crystal & space group & case & theory & remark & result & experiment \\
\hline
triclinic Hg2Cd10SeSTe10 & P1 & - & optB88-vdW & doubtful: it includes the strain energy of another functional's geometry & formation energy per atom -0.36 eV/atom & - \\
Si$_{3}$GeSn$_{2}$ & P3m1 & neutral tin vacancy (site 2 of 2), 24-atom supercell, referenced to the pure elements & PET-OMAD-S (machine-learned potential) & - & formation enthalpy -0.08 eV & - \\
PdSe & P6$_{3}$/mmc & (10$\bar{1}$0) surface, film thickness 9.9 Å & DFT (LDA) & - & electronic DOS in a window of about ±0.2 eV centered on the Fermi energy 0.566 states/eV per atom & - \\
alpha-PbO & - & - & SevenNet-l3i5 (machine-learned potential) & doubtful: it includes the strain energy of another functional's geometry & formation energy per atom -1.12 eV/atom & formation enthalpy = -218.99 kJ/mol (red, 298 K) \\
vacancy-ordered double perovskite SnCs$_{2}$Cl$_{6}$ & - & - & DFT (PBEsol) & - & ⟨ε$_{∞}$⟩ 2.975; n$_{avg}$ (long-wavelength limit, mean over directions) 1.725; birefringence Δn (n$_{e}$ − n$_{o}$) 0.000 & refractive index = 1.672 (powder, at 589 nm, grain immersion in white light) \\
PdPtSe$_{4}$ & P2$_{1}$/c & - & DFT (PBE) & doubtful: it includes the strain energy of another functional's geometry & formation energy per atom -0.26 eV/atom & - \\
zinc-blende InAs & F$\bar{4}$3m & (110) surface, film thickness 4.3 Å & DFT (PBE) & - & VBM depth below vacuum 5.02 eV & ionisation energy = 5.42 eV ((110) face) \\
ordered SnSe$_{0.5}$Te$_{0.5}$ & C2/m & - & DFT (LDA) & - & formation energy per atom -0.30 eV/atom & - \\
AlGa$_{5}$As$_{6}$ & P3m1 & indium-on-gallium substitution (site 3 of 5), 1 in every 20 substituted & DFT (PBE) & doubtful: it includes the strain energy of another functional's geometry & energy of substitution 0.41 eV & - \\
PdPtSi$_{2}$ & Pm & - & DFT (PBEsol) & - & electronic DOS in a window of about ±0.4 eV centered on the Fermi energy 0.251 states/eV per atom & - \\
In$_{2}$CuAu & P$\bar{3}$m1 & - & AM05 & doubtful: it includes the strain energy of another functional's geometry & formation energy per atom -0.04 eV/atom & - \\
ordered MgAl$_{0.5}$In$_{0.5}$ & P2/m & neutral aluminum vacancy, 32-atom supercell & DFT (r2SCAN) & - & electronic DOS in a window of about ±0.4 eV centered on the Fermi energy 0.369 states/eV per atom & - \\
zinc-blende CdTe & F$\bar{4}$3m & - & DFT (r2SCAN) & - & calculated energy band gap 1.06 eV & band gap = 1.44 eV (298 K) \\
YScAlN3 & P3m1 & neutral Y-on-Sc antisite, 24-atom cell & hybrid DFT (HSE06) & - & calculated largest gap near E$_{F}$ 1.373 eV; calculated energy gap between occupied and unoccupied states 1.373 eV & - \\
Cu$_{3}$CdMg$_{2}$O$_{6}$ & Cm & - & MACE-MPA-0 (machine-learned potential) & - & θ$_{D}$ from elastic constants 316.1 K & - \\
H$_{2}$Al$_{2}$SO$_{3}$ & - & neutral oxygen vacancy (site 3 of 3) in a sheet, 32-atom supercell & vdW-DF-C09 & doubtful & E$_{vac}$ − E$_{CBM}$ 0.63 eV & - \\
BiSb$_{3}$Te$_{6}$ & Cm & neutral tellurium vacancy (site 4 of 6), 30-atom supercell, referenced to the pure elements & MACE-MPA-0 (machine-learned potential) & doubtful: it includes the strain energy of another functional's geometry & formation enthalpy 0.57 eV & - \\
ordered GeS$_{0.5}$Se$_{0.5}$ & Pmc2$_{1}$ & isolated sheet, layer count 4 & rVV10 & - & calculated min. direct gap 0.993 eV & bulk GeS0.5Se0.5 (alloy, Pnma): smallest direct gap = 1.38 eV (polarised absorption and photoreflectance) \\
ferroelectric orthorhombic HfO$_{2}$ & - & (100) surface, film thickness 10.4 Å & HSE06@PBE & - & VBM depth below vacuum 8.40 eV & - \\
CdTi & P4/nmm & (100) surface, film thickness 8.6 Å & PW91 & doubtful: it includes the strain energy of another functional's geometry & surface energy σ 1.09 J m-2 & - \\
AlGa$_{2}$SbAs$_{2}$ & Imm2 & - & RPBE & - & calculated min. direct gap 0.685 eV & - \\
RuCoAl2 & P21 & - & DFT (LDA) & - & formation energy per atom -0.45 eV/atom & - \\
Ni2AsSb & P-6m2 & - & DFT (PBEsol) & - & electronic DOS in a window of about ±0.4 eV centered on the Fermi energy 0.602 states/eV per atom & - \\
Sn2SeS3 & - & neutral S vacancy in a sheet, 36-atom cell, from the pure elements & PET-OMat-S+D3(BJ) (machine-learned potential) & - & formation enthalpy 1.82 eV & - \\